Simulation summary

formula, symmetry, case, method, remark, result, measured
CsKCr4As4, C2/m, -, LAK, -, calculated bandgap energy 0.00 eV, -
ZrTiO4, P-4m2, at 20 GPa, r2SCAN meta-GGA, -, change in cell volume -8.427 %, -
rock-salt NbC, -, under biaxial strain of -2.4% in the (001) plane, DFT-LDA, -, atomic volume 10.4 A^3/atom, unstrained NbC (Fm-3m): volume = 11.16 Å³/atom (diffraction)
KCaCO3F, P-6m2, -, vdW-DF-cx, -, electron effective mass 0.60 mₑ, -
ScYTa2O8, C2, -, DFT (PBE), -, density 7.248 g cm⁻³; mean nearest-neighbor separation 1.963 angstrom; lattice constant a 6.899 angstrom; unit-cell parameter b 10.89 angstrom; cell parameter along the c axis 5.027 angstrom; β angle of the conventional unit cell 130.8 degrees, -
TiSiC2, R3m, uniaxial strain ∥ [0001]: -2%, DFT (PBEsol), -, calculated bandgap energy 1.27 eV, -
Sr2HfTiO6, Pmm2, -, DFT (PBEsol), doubtful: it includes the strain energy of another functional's geometry, formation energy per atom -3.29 eV atom⁻¹, -
PtFe, Pm-3m, -, EAM (force field), not the ground state; without LO-TO splitting, highest Γ-point phonon frequency 229 cm^-1, -